Mn3IrN (Pm-3m, no. 221), biaxially strained by +1% in the (001) plane
functional: DFT-PBEsol
remark: doubtful
ρ: 11.87 g/cm^3
mean NN distance: 2.014 Å
d_min(Mn–first shell): 1.846 Å
longest Mn bond length in the first coordination shell: 1.875 Å
(001) out-of-plane strain: -0.574 %

bismuth niobate (Cmmm, no. 65)
functional: PET-OMAD-S (machine-learned potential)
Hill shear modulus: 60.06 GPa
polycrystalline Young's modulus (Hill): 159.5 GPa

Hf3Si3N8 (R3), +0.75% uniaxial strain along [0001]
functional: HSE06@PBE
calculated band gap: 4.01 eV

HfWN2 (P-6m2), +3% uniaxial strain along [1-100]
functional: LAK
DOS near E_F (about ±0.2 eV): 0.308 states/eV per atom

ScV (R-3m, no. 166)
functional: DFT-PBE
remark: doubtful
E_form: 0.41 eV atom⁻¹

MgZnO2 (R-3m, no. 166), biaxially strained by -0.75% in the (0001) plane
functional: PET-OMat-S (machine-learned potential)
remark: without LO-TO splitting
highest-frequency Γ mode without LO–TO splitting: 530 cm-1

Ir7Ni (C2/m), +2.4% biaxial strain in the (100) plane
functional: TPSS
volume per atom: 14.4 Å³ per atom

Y2Sc2AlInN6 (P2/m)
functional: DFT-r2SCAN
calculated band gap: 1.18 eV

Ti2S3Te (R-3m, no. 166)
functional: SevenNet-l3i5 (machine-learned potential)
remark: without LO-TO splitting
highest-frequency Γ mode without LO–TO splitting: 334 cm-1

PbFCl-type bismuth oxybromide, biaxially strained by +0.8% in the (001) plane
functional: DFT-r2SCAN
calculated band gap: 2.44 eV
experiment: unstrained BiOBr (P4/nmm): band gap = 2.8 eV

Au5Ag2 (R-3m, no. 166), biaxially strained by -1.5% in the (0001) plane
functional: DFT-PBEsol
DOS near E_F (about ±0.2 eV): 0.281 states/eV per atom

HfZrMo2O8 (C222, no. 21)
functional: DFT-PBEsol
volume per atom: 13.4 Å³ per atom

RbAlPBr (Cc), +0.5% biaxial strain in the (100) plane
functional: PBE+D3(BJ)
electron effective mass: 0.30 m0

cadmium indium sulfide (C2, no. 5)
functional: DFT-PBEsol
volume per atom: 25.1 Å³ per atom
experiment: CdIn2S4 (Fd-3m): volume = 22.48 Å³/atom (diffraction)

WN (P63/mmc)
functional: PET-OMat-S (machine-learned potential)
K_0: 366 GPa
experiment: WN (P-6m2): bulk modulus = 342 GPa (powder, hydrostatic volume compression)

1T-titanium diselenide, biaxially strained by -1.6% in the (0001) plane
functional: LDA+SOC
DOS near E_F (about ±0.2 eV): 0.338 states/eV per atom
Fermi velocity averaged over the Fermi surface: 4.466 10⁵ m/s